Simulation summary

Calculations on LaF3 (lanthanum(III) fluoride) (P63/mmc) with DFT-HSE06 yield an average volume per atom of 13.8 Å3/atom. When it is measured, the volume is 13.70 Å³/atom (diffraction).
With DFT-r2SCAN, we obtain for YbNiIn2 (Cmcm) (under uniaxial strain of -2% in the [010] direction) a D(E) averaged from about 0.2 eV below to about 0.2 eV above EF of 2.240 states/eV per atom, an energy difference ΔE with respect to the unstrained lattice of 1.760 meV/atom and a uniaxial normal stress (compression negative) of -1.557 GPa.
Calculations on Li3YAs2 (P-3m1) with DFT-HSE06 yield a C13 of 21.51 GPa, a C33 of 126.4 GPa, a C44 of 49.93 GPa, a ν_VRH of 0.171, a longitudinal sound velocity vl (polycrystalline) of 5.494 km s⁻¹ and a transverse elastic wave velocity in the polycrystal of 3.460 km s⁻¹.
Calculations on NiCuCl6 (R-3) with optB88-vdW yield an E_form of -0.67 eV per atom.
Calculations on CS2 (carbon bisulfide) (P42/mnm) (at a pressure of 2 GPa) with rVV10 (remark: without LO-TO splitting) yield a highest phonon wavenumber at q = 0 (without LO–TO splitting) of 1485 1/cm. In experiments on CS2 (Cmce) at ambient pressure, the highest zone-centre phonon is 1530 cm⁻¹ (ATR infrared).
With DFT-PBEsol, we obtain for Ti8GaN4 (I4/m) a D(E) averaged from about 0.4 eV below to about 0.4 eV above EF of 0.551 states/eV per atom.
With LDA (VWN), we obtain for BaMgAsF (P4/nmm) a calculated band gap of 1.49 eV.
With DFT-r2SCAN, we obtain for Sr3PtAl2InGe2 (Amm2) (fixed Sr3PtAl2InSn2 cell) an average nearest-neighbor distance of 2.986 Å and a ⟨dNN⟩ (Ge site, 9-fold coordination) of 3.197 Å.
Calculations on Eu3SnZnTe5 (R3m) (at a pressure of 2 GPa) with DFT-r2SCAN yield a magnetic moment of 2.10 Bohr magnetons per atom.
Calculations on Hf3FeRh2 (P4/mmm) with MS-B86bl (remark: doubtful: it includes the strain energy of another functional's geometry) yield an E_form of -0.72 eV per atom.
With HSE06+D3, we obtain for Al6Se5S (P3m1) an average volume per atom of 24.7 Å3/atom.
With DFT-r2SCAN, we obtain for 3R-CaSi2 (R-3m) a B0 of 67 GPa.
With optB88-vdW, we obtain for AlAsSiS (P3m1) (+0.5% biaxial strain in the (0001) plane) an electron effective mass m* of 0.57 mₑ.
With DFT-r2SCAN, we obtain for TiP-type HfAs (+2% biaxial strain parallel to (0001)) a perpendicular strain ε⊥ along the (0001) normal of -1.838 %.
Calculations on Pd8CuAuIn6 (I4/mmm) (under uniaxial strain of -1.5% in the [100] direction) with GAM yield a D(E) averaged from about 0.4 eV below to about 0.4 eV above EF of 0.333 states/eV per atom.
Calculations on C14F8S2 (P21/c) with HSE06+D3 yield a calculated band gap of 3.67 eV.